Cu₄AgCl₅ in Immm
functional: DFT (PBE)
remark: doubtful
near-Fermi-level density of states (DOS, window half-width ≈ 0.2 eV): 0.046 states/eV per atom

Cs₂YAgF₆ in Fm3̄m, +4.5% biaxial strain in the (110) plane, other dimensions held
functional: HSE06@PBE
calculated minimum vertical band gap: 5.605 eV

MoSeTe, 2D sheet
functional: revPBE
remark: doubtful
VBM depth below vacuum: 5.41 eV

B2 WMo in Pm3̄m, +0.75% biaxial strain in the (001) plane
functional: PET-MAD-S 1.6 (machine-learned potential)
remark: without LO-TO splitting
highest optical phonon frequency at Γ: 177 cm⁻¹

CdMg₂ZnS₃Se in Cm, -1.2% biaxial strain in the (001) plane
functional: GLLB-SC
hole conductivity effective mass (directional harmonic mean): 0.596 m₀

cubic Na₂S, +1.6% biaxial strain in the (001) plane
functional: DFT (PBE)
D_calc: 1.794 g/cc
mean nearest-neighbour distance: 2.863 angstrom
min. Na–1NN distance: 2.863 angstrom
longest Na bond length in the first coordination shell: 2.863 angstrom
ε⊥ (normal to the (001) plane): -0.889 %
experiment: unstrained Na2S (cubic, Fm-3m): density 1.856 g/cm³ (287 K)

PbGe₄Se₃Te₂ in R3m
functional: optB88-vdW
atomic volume: 28.0 A^3/atom

In₂Al₄PAs₅ in P3m1
functional: DFT (PBEsol)
atomic volume: 19.3 A^3/atom

NbMo₂VS₈ in P6̄m2
functional: PBE+D3(BJ)
ΔHf: -1.03 eV per atom

MgZn₅O₆ in Cm, +1.6% biaxial strain in the (001) plane
functional: MACE-MPA-0 (machine-learned potential)
atomic volume: 12.6 A^3/atom

In₂GaAlN₄ in Cm
functional: HSE06@PBE
calculated energy band gap: 1.61 eV

BaSrTi₂O₆ in P4/mmm
functional: HSE06 hybrid DFT
calculated minimum vertical band gap: 3.448 eV
experiment: BaSrTi2O6 (alloy, Pm-3m): smallest direct gap 3.96 eV (film, optical transmittance)

ScSbSe₂Te in R3m, +2.25% uniaxial strain along [1-100], other dimensions held
functional: DFT-LDA
remark: doubtful
electron band mass: 0.54 m₀

InAlP₂ in P4̄m2, on the lattice of GaAlP2
functional: rVV10
Hill shear modulus: 35.94 GPa
Young's modulus E in the Hill approximation: 97.45 GPa
elastic stiffness coefficient c11: 172.9 GPa
elastic stiffness coefficient c12: 70.36 GPa
elastic stiffness coefficient c13: 97.64 GPa

Al3B3N4P2 in Amm2
functional: PBE+D3(BJ)
a-axis length: 5.833 angstrom
cell length b: 2.925 angstrom
unit-cell edge length c: 16.78 angstrom
D_calc: 2.683 g/cc
mean nearest-neighbour distance: 1.687 angstrom

Li₂ZrMoO₄ in P6̄m2, +3% biaxial strain in the (0001) plane
functional: MACE-MPA-0 (machine-learned potential)
strain energy: 20.62 meV/atom
⟨σ∥⟩ (tension positive): 10.21 GPa